At the DFT (PBE) level, the (11-20) surface of hexagonal KCaCO3F (#187) (12.9 Å thin film) shows an electron affinity χ of 1.8 eV.

According to SCAN, the (001) surface of tetragonal scheelite BVO (11.6 Å thin film) has an electron affinity χ of 5.1 eV.

According to rVV10, a 2D sheet of 2H-tungsten telluride (4 monolayers) has an electron affinity χ of 3.9 eV.

At the revPBE+D3(BJ) level, a 2D sheet of rhombohedral BiSbSeTe2 (#160) (2 monolayers) (remark: doubtful) shows an electron affinity χ of 4.4 eV.

According to DFT (PBE), the (001) surface of table salt (5.6 Å thin film) has an electron affinity χ of 1.8 eV. In the lab, NaCl (Fm-3m) shows an electron affinity of 0.8 eV (published photoelectric threshold minus luminescence-excitation gap).

According to HSE03, the (010) surface of thenardite (sodium sulphate) (#70) (4.9 Å thin film) has an electron affinity χ of 1.7 eV.

At the HSE06@PBE level, the (11-20) surface of trigonal BeZn2S3 (#156) (7.3 Å thin film) shows an electron affinity χ of 2.8 eV.

At the PBE+D3(BJ) level, a 2D sheet of monoclinic CuAlI4 (#12) (1-layer) shows an electron affinity χ of 4.2 eV.

According to PBE+D3(BJ), the (100) surface of orthorhombic Li2Sr2CTe (#31) (8.2 Å thin film) has an electron affinity χ of 1.2 eV.

According to DFT (PBEsol), a 2D sheet of In5GaTe6 has an electron affinity χ of 3.9 eV.

According to DFT (PBEsol), a sheet of HgGeBr5Cl (remark: doubtful) has an electron affinity χ of 5.3 eV.

At the SCAN level, the (010) surface of monoclinic hafnia (#14) (5.2 Å thin film) shows an electron affinity χ of 1.7 eV. When HfO2 (phase not stated) is measured, the electron affinity is 2.7 eV.

At the DFT (PBE) level, the (11-20) surface of K2NaCl3 (P-3m1) (6.5 Å film) shows an electron affinity χ of 1.7 eV.

According to DFT (PBE), the (100) surface of anatase-type zirconium dioxide (10.1 Å thin film) has an electron affinity χ of 2.8 eV. Experimentally, ZrO2 (phase not stated) has an electron affinity of 2.5 eV.

According to HSEsol, a 2D sheet of BiSbI3Br3 (remark: doubtful) has an electron affinity χ of 4.2 eV.

At the DFT-LDA level, a 2D sheet of rhombohedral tungsten disulphide (1-layer) shows an electron affinity χ of 4.0 eV.